DFT results

orthorhombic SiS2 [Ibam], (001) in-plane biaxial strain of +1.6% / SevenNet-0+D3(BJ) (machine-learned potential) / mean atomic volume: 24.4 Å³ per atom [measured: unstrained SiS2 (Ibam): volume = 24.96 Å³/atom (diffraction)]
Bi5Sb3 [R3m] / DFT (PBE) / bulk modulus B_0: 31 GPa